First-principles data

Formula & Space group & Theory & Remark & Result & observed \\
\hline
Be5BCN3 & P-6m2 & HSE06 & - & computed least direct gap 4.13 eV; density 2.70 g/cm³ & - \\
Cs$_{2}$AuCl$_{4}$ & Cmmm & HSE06 & - & computed least direct gap 1.74 eV; density 3.91 g/cm³; energy above competing phases 32 meV/atom & - \\
AgAl$_{5}$S$_{8}$ & F-43m & PBEsol & - & computed least direct gap 1.42 eV & - \\
MgZnBe4N4 & R3m & HSEsol & - & computed least direct gap 3.90 eV; density 3.72 g/cm³; energy above competing phases 105 meV/atom & - \\
barium orthosilicate & Imm2 & HSE06 & - & computed least direct gap 4.71 eV; density 4.43 g/cm³; energy above competing phases 146 meV/atom & Ba2SiO4 (Pnma): density = 5.48 g/cm³ (Eu2+-activated phosphor) \\
LiLaOS & P4/nmm & r2SCANh & - & computed least direct gap 4.28 eV; density 4.58 g/cm³; energy above competing phases -1 meV/atom & - \\
ilmenite-type magnesium metagermanate & - & r2SCAN0 & - & computed least direct gap 7.66 eV; density 5.09 g/cm³; energy above competing phases 9 meV/atom & density = 4.97 g/cm³ (ilmenite); MgGeO3 (Pbca): optical gap = 5.68 eV (polycrystal, 295 K, diffuse reflectance) \\
NaPb2PdF11 & P1 & r²SCAN & - & computed least direct gap 1.19 eV & - \\
BiTeI & P63mc & HSE06 & - & computed least direct gap 1.76 eV & BiTeI (P-3m1): band gap = 0.38 eV \\
Li$_{7}$AlO$_{2}$(PO$_{4}$)$_{2}$ & P2$_{1}$ & r²SCAN & - & computed least direct gap 5.40 eV & - \\
Ba$_{4}$Gd$_{2}$Co$_{2}$O$_{11}$ & C2 & r²SCAN & - & computed least direct gap 1.52 eV & - \\
lanthanum titanium oxynitride & P-3m1 & r²SCAN & - & computed least direct gap 1.29 eV & - \\
BaCoO$_{2}$ & I-42d & r²SCAN & - & computed least direct gap 1.45 eV & - \\
NaDyS$_{2}$ & R-3m & HSE06 & 4f levels left out & computed least direct gap 3.97 eV & - \\
BeB$_{2}$S$_{4}$ & P4$_{2}$/m & HSE06 & - & computed least direct gap 3.73 eV & - \\
RbAgHgTe$_{2}$ & I-4m2 & HSE06 & - & computed least direct gap 1.06 eV & - \\
NaNbCl6 & P312 & HSE06 & - & computed least direct gap 3.36 eV & - \\
TaVH2Se4 & P-6m2 & HSE06 & - & computed least direct gap 2.35 eV & - \\
In(OH)3·H2O & Pc & HSE06 & - & computed least direct gap 5.18 eV & - \\
LiCr$_{2}$F$_{6}$ & Cccm & r2SCAN+U & - & computed least direct gap 2.91 eV & - \\
NaCuC$_{2}$O$_{4}$ & P-1 & HSE06 & - & computed least direct gap 3.79 eV; density 2.41 g/cm³; energy above competing phases 93 meV/atom & - \\
KCoVO$_{4}$ & R-3 & r2SCAN+U+rVV10 & - & computed least direct gap 2.67 eV & - \\
KTiCl$_{3}$ & Pnma & r²SCAN & - & computed least direct gap 0.90 eV & - \\
K$_{2}$ZnS$_{2}$ & Ibam & HSEsol & - & computed least direct gap 3.78 eV; density 2.70 g/cm³; energy above competing phases -46 meV/atom & optical gap = 3.9 eV (powder, diffuse reflectance) \\
Co2O3 & R-3c & r2SCAN+U & - & computed least direct gap 2.43 eV & - \\
KZn₄P₃ & R3̄m & HSEsol & - & computed least direct gap 1.32 eV; density 4.17 g/cm³; energy above competing phases -3 meV/atom & - \\
BeSiO$_{3}$ & Aem2 & r2SCAN0 & - & computed least direct gap 9.00 eV; density 2.74 g/cm³; energy above competing phases 27 meV/atom & - \\
Lu3TaO7 & C2221 & r2SCANh & - & computed least direct gap 4.94 eV; density 9.71 g/cm³; energy above competing phases 11 meV/atom & - \\
NaB$_{3}$P & P-3m1 & HSE06 & - & computed least direct gap 3.87 eV; density 2.15 g/cm³; energy above competing phases 120 meV/atom & - \\
Cu$_{2}$BeS$_{2}$ & Ibam & HSE06 & - & computed least direct gap 1.54 eV; density 4.47 g/cm³; energy above competing phases 143 meV/atom & - \\
1T-germanium diiodide & - & HSE06 & - & computed least direct gap 2.59 eV & band gap = 2.59 eV (optical measurement) \\
CsYHgSe3 & Cmcm & HSE06 & - & computed least direct gap 2.34 eV & band gap = 2.54 eV (single crystal, (001) face, single-crystal optical absorption) \\